* USnTe4 in P2/m: r²SCAN+rVV10 calculated band gap 0.00 eV
* Dy5Co2Ru in #140: r²SCAN (remark: 4f moments left out; the magnetic order is undecided) largest atomic moment 1.00 μB, magnetisation 0.05 T, size of the spin polarisation at Fermi level 11 %, lead of parallel spins over the best other order 2 meV per magnetic atom
* MgSiAsP in #24, N interstitial (N_i): r²SCAN, against HSE06's band edges defect's donor level, below the conduction-band bottom 1.44 eV, defect's acceptor level, above the valence-band top 1.41 eV, defect's deepest level, from the nearer band edge 0.48 eV
* Cu2CdGeTeSe3 in #8: r²SCAN+rVV10 magnetic moment 0.00 μB per atom
* Zn2V2O7 in P-1, no spin: r²SCAN density 4.06 g/cm³, cohesive energy 5.16 eV/atom
* LiAlSe2 in #122: r²SCAN shear modulus 20 GPa, Young's modulus 51 GPa
* TlRe6Se8Cl3 in P-1, As on Se's site: r²SCAN+rVV10, against HSE06's band edges defect's deepest level, from the nearer band edge 0.70 eV, defect's donor level, below the conduction-band bottom 1.85 eV, defect's acceptor level, above the valence-band top 0.70 eV, defect's classical barrier to capture 2.94 eV, peak energy of the acceptor's emission 1.27 eV
* CdCo2O4 in Fd-3m: r²SCAN+rVV10 volume 10.3 Å³ per atom
* Co2Al3 in #164: r²SCAN spin polarisation of the current, negative for the minority spin 31 %, lowest plasma frequency of any direction 4.36 eV, highest plasma frequency of any direction 4.95 eV, resistivity times mean free path 10.2 10⁻¹⁶ Ω m², resistivity times mean free path, along the best axis 9.4 10⁻¹⁶ Ω m², resistivity times mean free path, along the worst axis 12.1 10⁻¹⁶ Ω m²
* Th4Ge3Sb in Cmmm, (201) surface: r²SCAN work function 3.67 eV
* TiPtSi in #62: BEEF-vdW density 9.98 g/cm³, energy above competing phases -110 meV/atom, states at Fermi level 0.18 per eV per atom
* RbNd2CuS4 in #63, (131)-oriented surface: r²SCAN+rVV10 surface energy 0.70 J/m²
* perovskite CaNbO3, (100)-oriented surface: r²SCAN+rVV10 surface energy 1.63 J/m²
* Ag2CuAsSe4 in I-4: r²SCAN volume 24.3 Å³ per atom
* Ag2HgGeSe4 in I-42m: r²SCAN density 6.28 g/cm³, energy above competing phases 8 meV/atom, cohesive energy 2.77 eV/atom
* WMo3 in #225, (210)-oriented surface: LDA work function 4.45 eV
* BaPbI4 in #12: r²SCAN+rVV10 magnetic moment 0.00 μB per atom
* orthorhombic PdSn, (210)-oriented surface: r²SCAN work function 4.49 eV
* LaRu3B2 in #191: r²SCAN volume 13.6 Å³ per atom; vs observed: volume = 13.63 Å³/atom (diffraction)
* Y6TaO12 in #148: r²SCAN formation energy -3.65 eV per atom
* La2Ni3 in Cmce, (010) surface: RPBE adsorption energy of O by RPBE -2.617 eV
* LiCu7P8N16 in #82: B3LYP formation energy -0.23 eV per atom
* Mg8Sc15InO32 in #166: r²SCAN0 volume 11.8 Å³ per atom
* In5As3Se3 in #157, (10-10)-oriented surface: r²SCAN ionization energy 5.64 eV
* MnP-type PtGe: r²SCAN (remark: metallic, and in good metals electrons carry most of the heat) electronic thermal conductivity by Wiedemann Franz at 300 K 33.00 W/(m K), Debye mean of the sound speeds 2.41 km/s, highest sound speed in any direction 4.40 km/s, lowest sound speed in any direction 1.87 km/s, acoustic impedance of a polycrystal 57.5 MRayl, least lattice thermal conductivity at 300 K by Cahill's model 0.69 W/(m K)
* Hg2CdZnS4 in #82, carriers: both: HSE06 least vertical distance from the holes' band to the next, near its edge, in HSE06 0.00 eV
* Sr2PdBe in #160: r²SCAN+rVV10 bulk modulus 26 GPa
* Li2Ni3AlO6 in #5: r²SCAN+U shear modulus 102 GPa, Young's modulus 253 GPa
* InTa3O9 in #15: HSE06 magnetic moment 0.00 μB per atom
* Er4Sb3Se in #166: r²SCAN+rVV10 density 8.57 g/cm³, energy above competing phases 12 meV/atom, states at Fermi level 0.22 per eV per atom
* Hf3Ta2Ge3 in #193: r²SCAN density 12.86 g/cm³, energy above competing phases 15 meV/atom, cohesive energy 6.49 eV/atom, states at Fermi level 0.51 per eV per atom
* K2HgGeTe4 in I-42m: r²SCAN formation energy -0.64 eV per atom